Simulation summary

W2VCN2 (P3m1, trigonal) by PET-MAD-S 1.6 (machine-learned potential) → ΔHf -0.5 eV per atom
Sr2Sc2CAs2 (P-6m2) by PBEsol → V/N 25 Å3/atom
antifluorite Mg2Sn (Fm-3m) by LDA → V/N 25 Å3/atom; vs measured: volume 25.73 Å³/atom (diffraction)
NbAg (Pm-3m) by PBE → ΔHf 0.5 eV per atom
Sn2Ge5Si (P3m1), +0.75% uniaxial strain along [0001] by LAK → V/N 27 Å3/atom
scandium gallium oxide (ScGaO3) (R32, rhombohedral) by PBE → electron band mass 0.43 m_0
B20 manganese monosilicide by PBE → net spin moment 0.5 μB/atom; vs measured: saturation moment per atom 0.2 μB (below Curie temperature)
calcium copper iron oxide (CaCuFe4O8) (R3m, rhombohedral) by PBE → crystal density 4.919 g/cm³, ⟨dNN⟩ 1.933 angstrom, lattice parameter a 5.820 angstrom, length of lattice vector c 15.71 angstrom, Cu-site bond length averaged over the 4 nearest neighbours 1.992 angstrom
cinnabar-type mercury selenide, +0.75% biaxial strain parallel to (0001) by PET-MAD-S 1.6+D3(BJ) (machine-learned potential) (remark: without LO-TO splitting) → highest-frequency Γ mode without LO–TO splitting 227 cm^-1; vs measured: unstrained HgSe (F-43m): highest zone-centre phonon 133 cm⁻¹ (90 K, Raman scattering)
copper cadmium tin oxide (Cu2CdSnO4) (I4mm, tetragonal), at p = 15 GPa by r2SCAN+D3(BJ) → V/N 11 Å3/atom
copper aluminum gallium oxide (Cu2AlGaO4) (P-3m1, trigonal), -1% biaxial strain parallel to (0001) by MACE-MPA-0 (machine-learned potential) → V/N 11 Å3/atom
CuPt-ordered InAs0.5Sb0.5 (R3m, rhombohedral) by PBE → V/N 33 Å3/atom
SnHf2GeO8 (Immm, orthorhombic), +2.4% axial strain along [100] at fixed cross-section by PBEsol → static relative permittivity 21
Sn2Si4C5Ge (P3m1, trigonal), -1% biaxial strain parallel to (0001) by rev-vdW-DF2 → strain perpendicular to the (0001) plane 0.144 %
Ti4CrN5 (Immm) by vdW-DF2 → net spin moment 0.2 μB/atom
CuInO2 (P3m1), -2.25% biaxial strain in the (0001) plane by MACE-MPA-0 (machine-learned potential) → V/N 14 Å3/atom; vs measured: unstrained CuInO2 (R-3m): volume 13.60 Å³/atom (diffraction)
ordered ZnSe0.8Te0.2 (I-4m2, tetragonal), +1% biaxial strain parallel to (100) by PBE → E(ε) − E(0) 1.450 meV per atom, mean biaxial stress (tension positive) 1.025 GPa
cubic double perovskite TaBiBa2O6, +1.5% axial strain along [001] at fixed cross-section by PBE (remark: without LO-TO splitting) → highest-frequency Γ mode without LO–TO splitting 763 cm^-1
Si4C3Ge (Cm), -1% uniaxial strain along [001] by PBEsol → lattice parameter a 11.01 angstrom, b 3.181 angstrom, length of lattice vector c 5.739 angstrom, crystal density 3.703 g/cm³, ⟨dNN⟩ 1.946 angstrom, minimum distance from Si to its nearest neighbors 1.863 angstrom
V-Fe-Bi compound VFeBi (F-43m, cubic) by PBEsol → B0 157 GPa
magnesium cadmium zinc oxide (Mg3Cd3Zn2O8) (Pmm2, orthorhombic), +3% biaxial strain in (001), no Poisson relaxation by LAK → calculated electronic band gap 1.6 eV
ordered Ta0.5Nb0.5C (Pm, monoclinic) by PET-OMAD-S (machine-learned potential) → G_VRH 120.0 GPa, Young's modulus (Voigt–Reuss–Hill average) 312.9 GPa, ν_VRH 0.304, polycrystalline P-wave velocity 6.423 km s⁻¹, speed of sound (shear waves, polycrystal) 3.411 km s⁻¹, θD from the mean sound velocity 495.9 K
Ga2PSb (P-4m2), +3% biaxial strain in the (001) plane, other dimensions held by PBEsol (remark: without LO-TO splitting) → highest-frequency Γ mode without LO–TO splitting 299 cm^-1
SnMg2SiSb4 (I-4, tetragonal) by PBEsol → V/N 32 Å3/atom